Crystal; Space group; Case; Theory; Remark; Result; measured
Ru2NiGe2; I4mm; -; MACE-MPA-0 (machine-learned potential); without LO-TO splitting; top zone-centre optical mode 212 cm⁻¹; -
Sr2OTe; P4/nmm; -; PET-OMAD-S (machine-learned potential); -; bulk modulus 45 GPa; -
Ta2WMo6; C2/m, No. 12; under uniaxial strain of +2% in the [001] direction; EAM (force field); -; "E(ε) − E(0) 5.765 meV per atom; stress along the uniaxial loading direction (positive for tension) 5.701 GPa"; -
C2H9N11O8; C2/c, No. 15; P = 1.5 GPa; DD-r2SCANH; -; calculated E_gap 6.09 eV; -
MgYCu2; P63/mmc, No. 194; P = 5 GPa; MGGAC; -; calculated E_gap 0.00 eV; -
InAl3SbAs3; P3m1; -; PBE0; -; calculated E_gap 1.72 eV; -
LiCuZnHfS4; P222, No. 16; uniaxial ε_[010] = +2%, ε_⊥ = 0; r2SCAN0; -; calculated minimum vertical band gap 3.607 eV; -
CoPt2Ni9; P4/mmm; -; PBEsol+DMFT; -; "largest long-lived d-shell local moment in the paramagnetic state 1.521 μ_B; largest instantaneous d-shell magnetic moment 1.843 μ_B"; -
PtNi3Cu2; P-3m1, No. 164; -; HSE; doubtful; E_form -0.18 eV per atom; -
WSSe; P-6m2; P-6m2 order with 7% unlike pairs; LDA (VWN); doubtful: it includes the strain energy of another functional's geometry; energy difference ΔE with respect to the P3m1 ordered configuration 0.889 meV per atom; -
Nb2Ti3V4; P-3m1; +1% biaxial strain in the (0001) plane; GGA-PBEsol; -; "average DOS within approximately ±0.2 eV of the Fermi level 1.215 states/eV per atom; E(ε) − E(0) 1.691 meV per atom; half-trace of the in-plane stress tensor (compression negative) 1.758 GPa"; -
Mn2Ru2PdPt5Ni6; Fmm2, No. 42; -; r²SCAN; -; "mass per unit volume 13.47 g/cm³; average distance from each atom to its closest neighbor 2.625 Å; unit-cell parameter a 7.489 Å; b-axis length 7.498 Å; lattice parameter c 15.34 Å; mean distance between the ruthenium site and the 12 closest atoms 2.632 Å"; -
Ba2Ca2Zn2AsPBi2; Cm, No. 8; P = 3 GPa; HSE; -; volume 27.8 A^3/atom; -
Mo2Co5NiAl4; I4/mmm, No. 139; -; GGA-PBEsol; -; "C33 262.8 GPa; C44 167.9 GPa; Voigt-Reuss-Hill Poisson ratio ν_VRH 0.279; polycrystalline P-wave velocity 6.910 km/s; polycrystalline transverse sound velocity 3.829 km/s; Debye temperature derived from elastic moduli 559.1 K"; -
Ni3Pd2Cu; P-3m1; at 3 GPa; r2SCAN+SOC; -; magnetic moment 0.51 μB/atom; -
C14H18Ag2Cl4N2; C2/m, No. 12; -; rVV10; -; lowest zone-centre optic mode frequency (negative when imaginary) -188.9 cm⁻¹; -
AsSe; C2/c; at 4.5 GPa; rev-vdW-DF2; -; ΔH relative to Cmc21 -84.25 meV per atom; -
Pb7Bi3O2; I4/mmm, No. 139; -; GGA-PBEsol; -; E_form -0.28 eV per atom; -
TiMoAs2; Pmc21, No. 26; under uniaxial strain of +1% in the [001] direction; GGA-PBEsol; -; "average DOS within approximately ±0.2 eV of the Fermi level 0.448 states/eV per atom; E(ε) − E(0) 0.846 meV per atom; stress along the uniaxial loading direction (positive for tension) 1.707 GPa"; -
Zr2TiHfS8; P-3m1, No. 164; -; rev-vdW-DF2; -; volume 21.4 A^3/atom; -
rhombohedral LaGaO3; R-3c; at 1.5 GPa; HSE; -; volume 11.7 A^3/atom; LaGaO3 (R-3c) at ambient pressure: volume 11.91 Å³/atom (diffraction)
Co4Ga3Ge; P4/mmm; -; OFR2; doubtful: it includes the strain energy of another functional's geometry; E_form -0.21 eV per atom; -
RhNi3Cu4; I4/mmm, No. 139; -; GGA-PBEsol; -; "mass per unit volume 9.808 g/cm³; average distance from each atom to its closest neighbor 2.486 Å; unit-cell parameter a 3.537 Å; lattice parameter c 14.43 Å; mean distance between the nickel site and the 12 closest atoms 2.508 Å"; -
B7N2P2As3; Cm, No. 8; -; GGA-PBEsol; -; E_form -0.12 eV per atom; -
orthorhombic Ti3Sn; -; -; r2SCAN+D3(BJ); -; volume 17.4 A^3/atom; -
CuIn5; P4/mmm, No. 123; (100)-plane biaxial strain: -4.5%; r²SCAN; -; "lattice parameter c 12.97 Å; mass per unit volume 7.797 g/cm³; average distance from each atom to its closest neighbor 2.940 Å; shortest In nearest-neighbour distance 2.823 Å; first-shell In bond distance (max.) 3.426 Å; relative change in the (100) interplanar spacing 7.001 %"; -
Pt7Ni; Fm-3m; -3% uniaxial strain along [111]; HSEsol; -; "average DOS within approximately ±0.2 eV of the Fermi level 0.586 states/eV per atom; spin polarisation near the Fermi level -1.25 %; largest local spin magnetic moment μ_spin 1.485 μ_B"; -
In5N2PAs2; R3m; -; PET-MAD-S 1.6 (machine-learned potential); -; bulk modulus 77 GPa; -
NiCo3Si8; Cmmm; -0.8% biaxial strain in the (001) plane; TPSS; -; average DOS within approximately ±0.4 eV of the Fermi level 0.275 states/eV per atom; -
Ni2AgSn; Ama2; at 2 GPa; GGA-PBEsol; -; volume 14.1 A^3/atom; -
Y4AlS3; I4/mmm; on the lattice of Y4InS3; GGA-PBEsol; -; bulk modulus 72 GPa; -
TaOsP; Pnma, No. 62; -; r²SCAN; -; "mass per unit volume 15.64 g/cm³; average distance from each atom to its closest neighbor 2.444 Å; unit-cell parameter a 6.338 Å; b-axis length 3.765 Å; lattice parameter c 7.155 Å; mean distance between the osmium site and the 4 closest atoms 2.387 Å"; -